DFT results

Pd4 S5 Se3 (R3, no. 146), +1.6% biaxial strain parallel to (0001)
functional: GGA-PBE
volume per atom: 19.2 A^3/atom

wurtzite cadmium telluride (P6_3mc, no. 186)
functional: GGA-PBEsol
volume per atom: 33.9 A^3/atom
expt.: CdTe (F-43m): volume 34.01 Å³/atom (diffraction)

Ga2 N1 P1 (P-6m2, no. 187)
functional: rev-vdW-DF2
volume per atom: 18.0 A^3/atom

α-vanadium pentoxide, under 1 GPa pressure
functional: r²SCAN+D3(BJ)-ATM
volume per atom: 12.3 A^3/atom
expt.: V2O5 (Pmmn) at ambient pressure: volume 12.65 Å³/atom (diffraction)

Bi1 Na6 P1 (P-6m2, no. 187), +1.5% biaxial strain parallel to (0001)
functional: GGA-PBEsol
volume per atom: 27.5 A^3/atom

Zr7P4O8 (P-1), +0.5% uniaxial strain along [010]
functional: SevenNet-0 (machine-learned potential)
volume per atom: 16.5 A^3/atom

MnFePtNi (Pmmm)
functional: GGA-PBEsol
remark: not the ground state
volume per atom: 12.1 A^3/atom

O7 Ta1 Y3 (Cmcm, no. 63), +1% biaxial strain parallel to (001)
functional: PET-OMat-S (machine-learned potential)
volume per atom: 13.6 A^3/atom
expt.: unstrained O7 Ta1 Y3 (C2221): volume 13.17 Å³/atom (diffraction)